Computed values

- tetragonal Si3 Sr5 (I4/mcm): PBEsol heat of formation -0.4 eV/atom; vs experiment: formation enthalpy -350 kJ/mol (powder, 298 K, Knudsen effusion mass spectrometry and weight loss)
- trigonal C1 Pb1 Pt1 Sn1 (P3m1): PBE heat of formation 0.6 eV/atom
- CoP (Fm-3m): r2SCAN DOS within ~0.2 eV of EF 0.764 states/eV per atom, average electron speed at the Fermi level 5.040 10⁵ m/s, ΔE relative to Pnma 558.4 meV per atom
- tetragonal ordered PbZr0.5Ti0.5O3 (P4/mmm), at the lattice parameters of Ba2ZrTiO6: PBEsol calculated Eg 1.7 eV
- Pd (Fm-3m), -3% biaxial strain in the (110) plane, other dimensions held: MEAM (force field) strain energy 40.39 meV per atom, average in-plane stress (tensile positive) -16.08 GPa
- tetragonal ordered Sc0.6In0.4N (I4/mmm), (001) plane strained biaxially by -2%: revTPSS strain energy 14.17 meV per atom, average in-plane stress (tensile positive) -8.991 GPa
- 10H-ZnS (P63mc), started as P63mc (form 1): GLLB-SC calculated smallest direct gap 3.669 eV; vs experiment: ZnS (β, F-43m): band gap 3.6 eV (0 K)
- Sn4Hf3GeN8 (Pm), -0.5% biaxial strain in the (100) plane: PET-OMat-S (machine-learned potential) strain energy 0.298 meV per atom, average in-plane stress (tensile positive) -0.587 GPa
- CrAu4 (I4/m), -0.5% uniaxial strain along [100]: PBE cell volume per atom 17 Å3/atom
- TaSe2, sheet: PBEsol electron work function 4.7 eV
- orthorhombic Bi2 Y1 (Cmce), under +5.4% shear between [001] and [100]: PET-MAD-S 1.6 (machine-learned potential) strain energy 4.528 meV per atom, σ_shear 0.879 GPa
- Zn6S3Se2Te (P3m1): HSE03 calculated smallest direct gap 1.002 eV
- monoclinic Pt1 S4 Se2 W2 (Cm): PBE (remark: doubtful: it includes the strain energy of another functional's geometry) heat of formation -0.4 eV/atom
- rhombohedral ordered MnS0.5Se0.5 (R-3m): PBEsol calculated Eg 0.2 eV
- orthorhombic Mo1 Re1 S8 W2 (Imm2): PBE+D3(BJ) cell parameter a 3.138 angstrom, b 24.20 angstrom, length of lattice vector c 5.463 angstrom, mass per unit volume 7.258 g/cm³, mean distance to the closest neighbouring atom 2.396 angstrom, shortest W–neighbor distance in the first coordination shell 2.405 angstrom
- trigonal C4 Ta5 Ti3 (P3m1), uniaxially strained by -1.5% along [0001]: PBEsol (remark: doubtful: the average over energy may be far from the value at the Fermi level itself, and can even change the other way) DOS within ~0.4 eV of EF 0.620 states/eV per atom